Calculated properties

CoCu (Pm-3m) was studied in PET-OMat-S (machine-learned potential), where its second-order elastic constant C11 equals 148.0 GPa, its second-order elastic constant C12 equals 173.9 GPa and its second-order elastic constant C44 equals 138.0 GPa.
Within r²SCAN, KCuSe (P4/nmm) is found to have an electron effective mass of 0.16 mₑ.
Within SevenNet-l3i5 (machine-learned potential), Zn3Cu2O5 (Immm) is found to have a formation energy from the elements of -0.75 eV/atom.
KH2PO3S (Cm) ((001) plane strained biaxially by +3%, remaining dimensions unchanged) was studied in GGA-PBEsol, where its E(ε) − E(0) equals 5.071 meV atom⁻¹ and its mean biaxial stress (tension positive) equals 2.122 GPa.
Within LAK, Ca3SiO (Imma) (remark: doubtful: it includes the strain energy of another functional's geometry) is found to have a formation energy from the elements of -1.59 eV/atom.
B2 RhIn (ε_biax = -0.5% in the (110) plane) was studied in SevenNet-0 (machine-learned potential), where its V/N equals 17.0 A^3/atom. Experimentally, unstrained RhIn (Pm-3m) has a volume of 16.32 Å³/atom (diffraction).
C6H16O4P2 (P-1) was studied in r²SCAN+D3(BJ), where its calculated electronic band gap equals 3.94 eV.
Ca2Au2STeF2 (P4mm) was studied in r²SCAN+rVV10, where its harmonic mean of the directional hole effective masses equals 0.736 mₑ.
Within r²SCAN, SrCoCu4 (P-6m2) is found to have a V/N of 15.6 A^3/atom.
La2TaNbN4O2 (Pm) was studied in MACE-MPA-0 (machine-learned potential), where its lowest zone-center optical phonon frequency (negative if imaginary) equals 70.92 cm^-1.
Ge2SiN4 (I-42d) (under uniaxial strain of -2% in the [001] direction) was studied in r²SCAN, where its median optical transition energy equals 9.399 eV, its E(ε) − E(0) equals 2.935 meV atom⁻¹ and its uniaxial stress (+ tensile, − compressive) equals -4.202 GPa.
Within DD-r²SCANH, C4Br4S3 (P-1) is found to have a calculated electronic band gap of 3.82 eV.